Calculated properties

Formula & Symmetry & Case & Method & Remark & Result & observed \\
\hline
AgZnInS$_{3}$ & #8 & - & SCAN+rVV10 & - & volume 22 Å³/atom & - \\
chalcopyrite MgSiAs$_{2}$ & #122 & -3% biaxial strain parallel to (110) & HSE06 & - & calculated smallest direct gap 1.562 eV & unstrained MgSiAs2 (I-42d): band gap = 1.83 eV \\
Cu$_{2}$PS$_{4}$ & #121 & +2.4% biaxial strain parallel to (001) & SevenNet-l3i5 (machine-learned potential) & - & lowest optical phonon at the zone centre (negative if imaginary) 70.12 cm⁻¹ & - \\
ZrNb$_{2}$Pd$_{3}$Zn$_{6}$ & #44 & - & r2SCAN & - & energy of formation -0.3 eV/atom & - \\
NaCl-type ScP & - & - & LAK & - & calculated band gap 0.0 eV & band gap = 1.1 eV (p to d gap) \\
LiLuTe2 & P3m1 & - & PBEsol & without LO-TO splitting & top optical phonon 333 cm-1 & - \\
YCo$_{2}$B$_{2}$ & #70 & - & r²SCAN-L & - & density of states within about 0.2 eV of the Fermi level 0.451 states/eV per atom & - \\
Pb2Zn3CdO6 & C2 & - & HSE06 & - & calculated band gap 2.5 eV & - \\
B$_{3}$P$_{2}$Sb & #44 & - & PBEsol & - & lattice constant a 3.347 Å; lattice constant b 10.05 Å; lattice constant c 4.761 Å; density 4.480 g/cm³; mean distance to the nearest neighbour 1.994 Å & - \\
In3GaSb4 & P-4m2 & - & HSEsol & without LO-TO splitting & top optical phonon 213 cm-1 & - \\
Ti$_{2}$WIn & #123 & - & HSE06 & - & volume 17 Å³/atom & - \\
Mo$_{2}$NiRh & #25 & lattice fixed to that of Mo$_{2}$IrRh & PBEsol & - & mean distance to the nearest neighbour 2.696 Å; mean distance from the Ni site to its 12 nearest neighbours 2.723 Å & - \\